| Formula | Symmetry | System | measured | Method | Remark | Result |
|---|---|---|---|---|---|---|
| Pb2CdSe2Te | P-3m1 | neutral Cd vacancy, 24-atom cell | - | r2SCAN | - | mean outward shift of the defect site's first shell of neighbours 0.178 Å; largest shift of a host atom 0.180 Å |
| tetragonal CaMg2Cu2 | I4/mmm, No. 139 | neutral copper self-interstitial (Cu_i), 25-atom supercell, elemental reference states | - | PBEsol | - | formation energy 1.02 eV |
| tetragonal BaAg2Sb2 | P4/nmm, No. 129 | - | - | PBEsol | - | elastic constant C33 80.39 GPa; elastic constant C44 24.18 GPa; Poisson's ratio (Hill average) 0.354; longitudinal speed of sound in a polycrystal 3.390 km/s; transverse speed of sound in a polycrystal 1.613 km/s; elastic Debye temperature 182.1 K |
| cubic Ti2WAl | Fm-3m, No. 225 | zirconium-on-titanium substitution (ZrTi), 1 out of 16 | - | SevenNet-0 (machine-learned potential) | - | substitution energy 0.47 eV |
| cubic CsBaIrH6 | F-43m, No. 216 | - | - | PBEsol | - | lowest optical phonon at the zone centre (negative if imaginary) 70.53 cm⁻¹ |
| orthorhombic WAg | Cmme, No. 67 | (001) surface, 9.3 Å slab | - | SevenNet-0 (machine-learned potential) | - | surface energy 0.82 J/m2 |
| orthorhombic InTeS | Cmcm, No. 63 | (010) surface, 13.8 Å slab | - | HSE12s+SOC | doubtful: it includes the strain energy of another functional's geometry | surface energy 0.54 J/m2 |
| tetragonal Co4Pt | I4/m, No. 87 | (110) surface, 12.0 Å slab | - | PBEsol+DMFT | - | largest lasting moment of a d shell in the paramagnet 1.657 μB; largest instantaneous moment of a d shell 1.906 μB; mass enhancement of the quasiparticles 3.250 |
| trigonal BaMnWO6 | P312, No. 149 | - | - | PBEsol | doubtful | electron effective mass 3.38 m_e |
| rhombohedral NiAuCu2Zn4 | R-3m, No. 166 | neutral gold-on-nickel antisite (AuNi), 32-atom host supercell | - | r2SCAN | - | mean outward shift of the defect site's first shell of neighbours 0.114 Å; largest shift of a host atom 0.133 Å |
| tetragonal ScCoAl5 | P4/mmm, No. 123 | neutral aluminum-on-scandium antisite (AlSc), 28-atom supercell, elemental reference states | - | rev-vdW-DF2 | doubtful: it includes the strain energy of another functional's geometry | formation energy 2.87 eV |
| tetragonal Zr4FeCu3 | P4/mmm, No. 123 | - | - | EAM (force field) | - | bulk modulus 118 GPa |
| Ti3Co2Al3 | P-62m | - | - | PET-OMat-S (machine-learned potential) | - | formation energy -0.46 eV/atom |
| BaGa | P63/mmc | - | - | HSE06 | - | density of states within about 0.4 eV of the Fermi level 0.822 states/eV per atom |
| Gd2S3-type yttrium oxide | - | - | Y2O3 (Ia-3): volume 14.90 Å³/atom (295 K, diffraction) | HSE06 | - | volume 12.7 Å³/atom |
| tetragonal Ta3Ni2 | I4/mmm, No. 139 | neutral tantalum-on-nickel antisite (TaNi), 25-atom host supercell | - | MS1 | - | density of states within about 0.4 eV of the Fermi level 0.837 states/eV per atom |
| monoclinic Mn2Fe | C2/m, No. 12 | - | - | HSE06 | - | calculated band gap 0.00 eV |
| Bi2SSe2 | R3m | sheet, 3 layers | - | HSE06+D3 | doubtful | electron affinity 5.87 eV |
| W2Mo2S5Te3 | P3m1 | neutral Te vacancy (site 3 of 3), 48-atom cell, from the pure elements | - | HSE06 | doubtful: it includes the strain energy of another functional's geometry | formation energy 1.96 eV |
| rhombohedral FeCoNi3 | R3m, No. 160 | (11-20) surface, 6.1 Å slab | - | LDA | - | density of states within about 0.2 eV of the Fermi level 1.200 states/eV per atom; spin polarisation near the Fermi level -72.35 %; largest spin moment on one atom 3.025 μB |
| orthorhombic Mg2CdZn2Se5 | Imm2, No. 44 | antimony-on-selenium substitution (SbSe) (next to 3 Mg and 1 Zn), with 2.86% antimony | - | RS-DDH | - | calculated gap between filled and empty levels 1.486 eV; net spin moment of the cell 1 μB; largest spin moment on one atom 0.289 μB |
| rhombohedral gold | R-3m, No. 166 | - | - | r2SCAN | - | density of states within about 0.2 eV of the Fermi level 0.278 states/eV per atom; mean Fermi velocity 13.67 10⁵ m/s |
| IrCo2 | C2/m | - | - | r2SCAN | - | calculated band gap 0.00 eV |
| Y3Cu2AgAl3 | P-6 | - | - | r2SCAN | - | density of states within about 0.4 eV of the Fermi level 0.516 states/eV per atom; energy of mixing from YAgAl and YCuAl in the P-62m structure -7.562 meV/atom |
| breyite (calcium metasilicate) | P-1, No. 2 | - | formation enthalpy -1628.4 kJ/mol (α (cyclowollastonite), 298.15 K) | BLYP | doubtful: it includes the strain energy of another functional's geometry | formation energy -3.14 eV/atom |
| η2-AlCu | - | neutral missing copper atom (VCu) (site 2 of 3), Al-rich environment, 30 atoms per supercell | - | rev-vdW-DF2 | doubtful: it includes the strain energy of another functional's geometry | formation energy 0.22 eV |
| LiNbO3-type magnesium titanate | R3c, No. 161 | cadmium-on-titanium substitution (CdTi), 1 out of 8 | - | r2SCAN | - | net spin moment of the cell 2 μB; largest spin moment on one atom 0.315 μB; median energy of the optical transitions 1.545 eV |
| IrBiO4 | P21/c | - | - | vdW-DF-cx | doubtful: it includes the strain energy of another functional's geometry | formation energy -1.06 eV/atom |
| tetragonal Zr2PtGe2 | P4/mbm, No. 127 | - | - | PET-OMat-S (machine-learned potential) | - | formation energy -0.84 eV/atom |
| NbRh | P4/mmm | Ag substituting for Rh, 1 in 16 | - | r2SCAN+SOC | doubtful: it includes the strain energy of another functional's geometry | substitution energy 1.44 eV |
| orthorhombic SrPtSn3 | Fmm2, No. 42 | - | - | LDA | - | density of states within about 0.4 eV of the Fermi level 0.335 states/eV per atom |
| tetragonal Ra2TeF2 | I4/mmm, No. 139 | (100) surface, 8.9 Å slab | - | HSE06 | - | electron affinity 1.63 eV |